Simulation summary

optB86b-vdW gives PdO2 (P-3m1) a V/N of 11.5 Å³/atom. DFT-r2SCAN predicts that hexagonal Sc₅Ru₃ intermetallic (P6₃/mcm) has a V/N of 18.8 Å³/atom. DFT-r2SCAN predicts that orthorhombic Cs₂MgO₂ (cesium magnesium oxide) (Ibam) has a V/N of 23.1 Å³/atom. DFT-r2SCAN gives tetragonal Hf₃Ru₂Pb₂ intermetallic (I4/mmm) a V/N of 21.3 Å³/atom. DFT-r2SCAN gives orthorhombic Cd₂Cr₃IrS₈ (cadmium chromium iridium sulfide) (Pmma) a V/N of 19.3 Å³/atom. DFT-r2SCAN gives ScBeAlSiC3 (P63mc) a V/N of 10.4 Å³/atom. DFT-PBEsol gives monoclinic YZr₈Al₂Pb₄N₄ (Pm) a V/N of 19.3 Å³/atom. DFT-r2SCAN gives orthorhombic La₂Th₂TiN₅ (lanthanum thorium titanium nitride) (Immm) a V/N of 16.5 Å³/atom. r2SCAN+rVV10 predicts that AgHf3Te6 (P-31m) has a V/N of 29.0 Å³/atom. Experimentally, InN (P63mc) has a volume of 15.39 Å³/atom (diffraction). DFT-HSE06 predicts that hexagonal InN has a V/N of 15.4 Å³/atom. r2SCAN+rVV10 predicts that tetragonal Bi₂NiO₄ (bismuth nickel oxide) (P4/ncc) has a V/N of 14.3 Å³/atom. DFT-HSE06 predicts that orthorhombic LiHgGaS₃ (lithium mercury gallium sulfide) (C222₁) has a V/N of 21.9 Å³/atom.